First-principles data

Within HISS, a (11-20)-oriented PbSnSe2 surface (space group R-3m, rhombohedral) (8.5 Å slab) (remark: doubtful: it includes the strain energy of another functional's geometry) is found to have a γ_surf of 0.18 J/m2.
ordered FeCoPd2As1.5P0.5 (space group Fmm2, orthorhombic) was studied in r2SCAN, where its enthalpy of formation equals -0.25 eV/atom.
S-site Se (site 2 of 3) in silver orthothiophosphate (space group Pmn2_1, orthorhombic) (site fraction 1/16) was studied in DD-r2SCANH, where its calculated largest gap near EF equals 2.342 eV and its calculated occupied-unoccupied gap equals 2.342 eV. Measurements on undoped Ag3PS4 (Pmn21) find an optical gap of 2.43 eV (at room temperature, by diffuse reflectance).
Within PBEsol+DMFT, ScIn2CrS6 (space group R3, rhombohedral) is found to have a largest lasting magnetic moment of any d shell in the paramagnetic regime of 3.103 μB and a largest instantaneous d-shell magnetic moment of 3.310 μB.
Within HSE06, Ca-site Hf (next to 3 Ir and 10 Sn) in Ca2RuIrSn4 (space group Amm2, orthorhombic) (site fraction 1/8) is found to have an average DOS within approximately ±0.4 eV of the Fermi level of 0.348 states/eV per atom.
Within BEEF-vdW, Sc6Ru4Ir (space group Imm2, orthorhombic) is found to have an enthalpy of formation of -0.58 eV/atom.
MgNi2Al (space group P4/mmm) was studied in LDA, where its average DOS within approximately ±0.2 eV of the Fermi level equals 0.516 states/eV per atom and its mean Fermi speed equals 5.104 10⁵ m/s.
Within r2SCAN, a neutral vacancy on the Cu sublattice (next to 3 Al and 8 Cu) in Ru2Cu7Al3 (space group P3m1, trigonal) (36-atom simulation cell) is found to have an average DOS within approximately ±0.4 eV of the Fermi level of 0.471 states/eV per atom.
Within SevenNet-0 (machine-learned potential), a (100)-oriented Ca4YSe5 surface (space group I4/m, tetragonal) (9.2 Å slab) is found to have a γ_surf of 0.48 J/m2.
a (010)-oriented V3Cu surface (space group Cmmm, orthorhombic) (5.8 Å slab) was studied in HSE06, where its average DOS within approximately ±0.2 eV of the Fermi level equals 0.636 states/eV per atom.
Within HSE06, the (110) surface of TiS (space group I41md) (11.3 Å film) is found to have a calculated bandgap of 0.52 eV.
a (001)-oriented TlTaSe3 surface (space group Pnma, orthorhombic) (7.4 Å slab) was studied in HSE06, where its calculated Eg^dir equals 1.266 eV.
Within B3LYP, Cs2NaGaF6 (space group R-3m) is found to have a calculated largest gap near EF of 8.682 eV and a calculated occupied-unoccupied gap of 8.682 eV.
The (11-20) surface of CaAuAs (space group P63mc) (6.6 Å film) was studied in PBEsol, where its E_vac − E_CBM equals 3.43 eV.
Within r2SCAN, Pt-site Ni (10-fold site) in MoPt2Si3 (space group Pmc2_1, orthorhombic) (site fraction 1/8) is found to have a cell parameter a of 3.470 Å, a unit-cell parameter b of 9.162 Å, a c-axis lattice parameter of 5.476 Å, an average of the 10 shortest interatomic distances from the doping site of 2.613 Å and a change in average atomic volume of -1.408 %.
Within r2SCAN, the (100) surface of Sc3SiN (space group P4/mbm) (12.1 Å film) is found to have a work function φ of 2.47 eV.
Within optB88-vdW, Ru2Zn11In (space group Pmma) (middle pair) (remark: doubtful: it includes the strain energy of another functional's geometry) is found to have a pair interaction energy E_int (negative values indicate attraction) of -0.107 eV.
A neutral Te self-interstitial in NaZr2AsTe2 (space group R-3m, rhombohedral) (24-atom simulation cell) was studied in r2SCAN, where its greatest distance moved by any host atom equals 0.662 Å.
Within PBEsol, Co substituting for Cu in Sr3Ni4Cu4 (space group I-42m) (1 in 12) is found to have a ΔE_sub of 0.99 eV.
Neutral antisite Ta on the Zr sublattice in ZrTa2 (space group Fd-3m, cubic) (24-atom simulation cell) was studied in r2SCAN-L, where its average DOS within approximately ±0.4 eV of the Fermi level equals 1.813 states/eV per atom.
Sr2Pd3ZnGa4 (space group P-4m2, tetragonal) was studied in r2SCAN+SOC, where its average DOS within approximately ±0.4 eV of the Fermi level equals 0.481 states/eV per atom.
Hf7ZrSi8 (space group Cm) was studied in r2SCAN, where its atomic volume equals 17.0 Å3/atom.
Within HSE06, Ru-site Ni in TaRuPd2 (space group P4/mmm, tetragonal) (site fraction 1/8) (remark: doubtful: it includes the strain energy of another functional's geometry) is found to have a ΔE_sub of -0.27 eV.
Within LDA, Sr2SbBr (space group I41/amd) is found to have a minimum optical phonon frequency ω_min at the Γ point (imaginary modes negative) of 50.13 cm^-1.
Zr-site Na in Ti4Zr2C5 (space group C2/m, monoclinic) (site fraction 1/6) was studied in r2SCAN, where its ΔE_sub equals 3.79 eV.
Within PBEsol, the (11-20) surface of CaAu2AgZn2 (space group P-3m1) (8.9 Å film) (remark: doubtful) is found to have an average DOS within approximately ±0.2 eV of the Fermi level of 0.427 states/eV per atom.
Within r2SCAN, Ca2Ir3ZnGa4 (space group P-4m2) is found to have an average DOS within approximately ±0.4 eV of the Fermi level of 0.433 states/eV per atom.
Within AM05, ordered RhAsTe0.5Se0.5 (space group P2_1, monoclinic) is found to have a hole effective mass mh* harmonically averaged over directions of 0.316 m_e.
S-site Ge in 1T-hafnium(IV) sulfide (space group P-3m1, trigonal) (dopant: Ge, 5.56%) was studied in BEEF-vdW, where its calculated largest gap near EF equals 0.319 eV and its calculated occupied-unoccupied gap equals 0.000 eV. Measurements on undoped HfS2 (P-3m1) find a band gap of 2.06 eV (20 K, transmittance and thermoreflectance).
A sheet of MgSnSi2O6 (space group R3) (3 layers) was studied in r2SCAN-L (remark: doubtful), where its E_vac − E_CBM equals 0.71 eV.
Within PET-OMat-S (machine-learned potential), Cs2SrSn2S4 (space group C2/m, monoclinic) is found to have a bulk modulus K of 19 GPa.
Within r2SCAN, a (101)-oriented TaV2Fe3 surface (space group P4/mmm, tetragonal) (10.7 Å slab) is found to have an average DOS within approximately ±0.2 eV of the Fermi level of 0.576 states/eV per atom.